DFT results

compound, space group, theory, result, experiment
BiCuIn4Se8, R3m, r2SCAN+rVV10, PDOS(E_F) of bismuth 6s orbitals per eV per atom of Bi 0.035; PDOS(E_F) of bismuth 6p orbitals per eV per atom of Bi 0.005; PDOS(E_F) of copper 3d orbitals per eV per atom of Cu 0.064; PDOS(E_F) of indium 5s orbitals per eV per atom of In 0.002; PDOS(E_F) of indium 5p orbitals per eV per atom of In 0.002; PDOS(E_F) of selenium 4p orbitals per eV per atom of Se 0.032, -
PaZrMoO6, P-31c, r2SCAN+U shifted to the HSE06 gap, direct absorption onset at α = 1 μm⁻¹ 3.17 eV; computed onset energy in excess of the band gap E_g 0.20 eV; direct absorption onset at α = 10 μm⁻¹ 3.67 eV; α_direct at λ = 589 nm 0.00 per μm; η_max of an ideal 0.5 μm thick solar cell (direct transitions only) 3.2 %, -
meridianiite-type MgCrO4·11H2O, -, r2SCAN+rVV10, V/N 8.9 Å^3/atom, "volume = 9.29 Å³/atom (10 K, diffraction)"
MnSn5Cl12, C2/m, r2SCAN+U+rVV10, Mn spin moment magnitude (with SOC) 4.52 Bohr magnetons; total spin moment M_spin with spin–orbit coupling (SOC) 5.00 μB per formula unit, -
KTlZnCl6, P312, r2SCAN+rVV10, number of 3p electrons per potassium atom in filled states 6.0; DOS-weighted average of E − E_VBM over occupied K 3p states -10.98 eV; number of 6s electrons per thallium atom in filled states 1.0; DOS-weighted average of E − E_VBM over occupied Tl 6s states -5.61 eV; number of 6p electrons per thallium atom in filled states 1.3; number of 3d electrons per zinc atom in filled states 10, -
gamma-lithium orthovanadate, -, DFT (r2SCAN), B/G ratio 1.98; longitudinal acoustic velocity 6.54 km s⁻¹; sound velocity v_T (shear mode) 3.59 km s⁻¹; average speed of sound 4.00 km s⁻¹; Debye characteristic temperature 540 K; lower limit of lattice thermal conductivity 1.6 W/m·K, -
CoNiAs, Amm2, DFT (r2SCAN), PDOS(E_F) of cobalt 3d orbitals per eV per atom of Co 0.53; PDOS(E_F) of nickel 3d orbitals per eV per atom of Ni 0.27; PDOS(E_F) of arsenic 4s orbitals per eV per atom of As 0.027; PDOS(E_F) of arsenic 4p orbitals per eV per atom of As 0.15, -
C8H16CoO12, P-1, r2SCAN+U+rVV10, elastic constant C11 28.8 GPa; elastic constant C12 12.9 GPa; elastic constant C13 15.3 GPa; elastic constant C22 47.0 GPa; elastic constant C23 23.2 GPa; elastic constant C33 52.5 GPa, -